Computed values

crystal, symmetry, system, method, remark, result, experiment
alpha-Mg3Sb2, -, "neutral missing Mg atom (v_Mg) (6-fold site), in the magnesium-rich limit, using a cell of 45 atoms", DFT (PBEsol), -, formation energy 1.84 eV, -
rock-salt MgS, -, "neutral missing Mg atom (v_Mg), calculated in a cell of 54 atoms", DFT (PBE), doubtful, net spin moment of the cell 0.421 μB; largest spin moment on one atom 0.026 μB, -
Al2CS, "R-3m, #166", "(11-20) surface, film thickness 8.0 Å", DFT (PBE), -, mean distance to the nearest neighbour 2.113 Å; distance between the film's outermost nuclei 6.780 Å; shortest distance between two atoms 1.976 Å, -
WVO4, Cmmm, "(100) surface, 9.9 Å film", DFT (PBEsol), not the ground state, mean distance to the nearest neighbour 1.879 Å; distance between the film's outermost nuclei 9.122 Å; shortest distance between two atoms 1.751 Å, -
zinc-blende GaP, "F-43m, #216", "(110) surface, film thickness 9.7 Å", WC, -, ionization potential 5.33 eV, ionisation energy = 6.01 eV ((110) face)
InCu3O2, "R-3m, #166", "Cl-on-O substitution (Cl_O), on 1 of 8 sublattice sites", SevenNet-0 (machine-learned potential), -, substitution energy 1.52 eV, -
InAl2As3, "Imm2, #44", "Se-on-As substitution (Se_As) (next to 3 Al and 1 In), 6.67% Se-doped", DFT (PBE), "doubtful: the k-mesh, or the interpolation on it, may be too coarse", lattice constant a 4.145 Å; lattice constant b 12.52 Å; lattice constant c 5.889 Å; change in volume per atom 0.681 %, -
cubic diamond (C), -, "(111) surface, H-passivated thin film, t = 22.6 Å", DFT (PBE), -, ionization potential 3.40 eV, -
RhAl5, "Amm2, #38", "neutral Rh antisite on the Al site (Rh_Al) (site 3 of 5), calculated in a cell of 36 atoms", DFT (PBEsol), -, mean outward shift of the defect site's first shell of neighbours -0.022 Å; largest shift of a host atom 0.237 Å, -
HfWC, "P3m1, #156", -, PET-OMat-S (machine-learned potential), -, formation energy -0.45 eV per atom, -
LaYB4C4, "P4/m, #83", "neutral La antisite on the Y site (La_Y), 40-atom supercell, referenced to the pure elements", r2SCAN meta-GGA, doubtful: it includes the strain energy of another functional's geometry, formation energy 0.22 eV, -
SnGeSe2, Pmc21, -, rev-vdW-DF2, -, lattice constant a 4.033 Å; lattice constant b 4.444 Å; lattice constant c 11.34 Å, -